[r²SCAN+rVV10] monoclinic KNaNpSe3 (P21/m), 237Np Mössbauer spectrum: δ(Np) relative to NpAl2 = 0.00 mm/s
[DFT (r2SCAN)] Y6CoIr (Pmc21): ⟨q_Bader⟩(Y) = 0.99 e, ⟨q_Bader⟩(Co) = -2.77 e, ⟨q_Bader⟩(Ir) = -3.19 e
[DFT (r2SCAN)] tetragonal Ba2AgTeO6 (I4/m): bulk modulus = 108 GPa
[DFT (r2SCAN)] tetragonal Sr4Tl2N (I41/amd): imaginary part of the interband dielectric function at 0.5 eV = 8.5, imaginary part of the interband dielectric function at 0.75 eV = 13, imaginary part of the interband dielectric function at 1 eV = 16, imaginary part of the interband dielectric function at 1.25 eV = 16, imaginary part of the interband dielectric function at 1.5 eV = 18, imaginary part of the interband dielectric function at 2 eV = 17
[DFT (r2SCAN)] trigonal LiBaInF6 (P-31c): ⟨q_Bader⟩(Li) = 0.92 e, ⟨q_Bader⟩(Ba) = 1.77 e, ⟨q_Bader⟩(In) = 2.18 e, ⟨q_Bader⟩(F) = -0.81 e
[r²SCAN+rVV10] monoclinic Na3InBi2 (P21/c): atomic volume = 30 Å³ per atom [lab value: volume = 30.25 Å³/atom (diffraction)]
[r²SCAN+U shifted to the HSE06 gap] Co4Ta2O9 (P-3c1): optical absorption edge at 1 μm⁻¹ (direct transitions only) = 3.92 eV, calculated absorption onset relative to the band gap = 0.01 eV, optical absorption edge at 10 μm⁻¹ (direct transitions only) = 4.77 eV, α_dir(589 nm) = 0.00 per μm, maximum theoretical PV efficiency for a 0.5-micrometer-thick absorber (direct absorption only) = 0.1 %
[r²SCAN+U] monoclinic Sr2Cu2TeO6Br2 (P21/c): Cu 3d PDOS per atom integrated over occupied states = 9.2, occupied Cu 3d band center relative to the valence band maximum = -3.28 eV, Te 5s PDOS per atom integrated over occupied states = 0.7, occupied Te 5s band center relative to the valence band maximum = -9.55 eV, Te 5p PDOS per atom integrated over occupied states = 1.2, occupied Te 5p band center relative to the valence band maximum = -5.51 eV
[DFT (r2SCAN)] monoclinic La2RuAg (P2/m): abs. cross section per particle volume (small sphere in water, 400–700 nm) = 14 μm²/μm³, abs. cross section per particle volume (small sphere in water, 700–1350 nm) = 4.2 μm²/μm³
[DFT (r2SCAN)] tetragonal BaMg4Ge2 (P42/mnm): 450 nm reflectance = 54 %, 550 nm reflectance = 58 %, 633 nm reflectance = 54 %, 650 nm reflectance = 55 %
[DFT (r2SCAN)] hexagonal NdPO4 (P6222): energy separation between the two highest valence bands = 0.13 eV
[DFT (r2SCAN)] rhombohedral CaSc2Pd4Zn (R-3m): ⟨q_Bader⟩(Ca) = 1.33 e, ⟨q_Bader⟩(Sc) = 1.60 e, ⟨q_Bader⟩(Pd) = -1.19 e, ⟨q_Bader⟩(Zn) = 0.24 e